Calculated properties

hybrid DFT (HSE06) predicts that W2Tl3NaO8 (No. 164) has a calculated minimum direct energy gap of 4.83 eV.
hybrid DFT (HSE06) predicts that Ag2Tl2GeTe4 (No. 42) has a calculated minimum direct energy gap of 0.91 eV.
hybrid DFT (HSE06) gives CuYNa2Se3 (No. 11) a calculated minimum direct energy gap of 1.76 eV, a calculated density of 4.51 g cm⁻³ and an energy relative to the most stable decomposition products of 29 meV per atom.
DFT (r2SCAN) gives TbBO3 (R-3c) (remark: 4f levels left out) a calculated minimum direct energy gap of 5.80 eV.
r2SCANh predicts that AlNaS2 (No. 122) has a calculated minimum direct energy gap of 4.97 eV and a calculated density of 2.11 g cm⁻³.
r2SCAN+rVV10 gives MoCoCl5 (No. 85) a calculated minimum direct energy gap of 1.47 eV.
hybrid DFT (HSE06) gives SbF3 (No. 173) a calculated minimum direct energy gap of 6.36 eV.
Experiment gives WPbO4 (I41/a) an optical gap of 4.2 eV (room-temperature reflectance maximum) and a density of 8.2 g/cm³ (single crystal). hybrid DFT (HSE06) gives WPbO4 (No. 36) a calculated minimum direct energy gap of 3.03 eV, a calculated density of 8.97 g cm⁻³ and an energy relative to the most stable decomposition products of 81 meV per atom.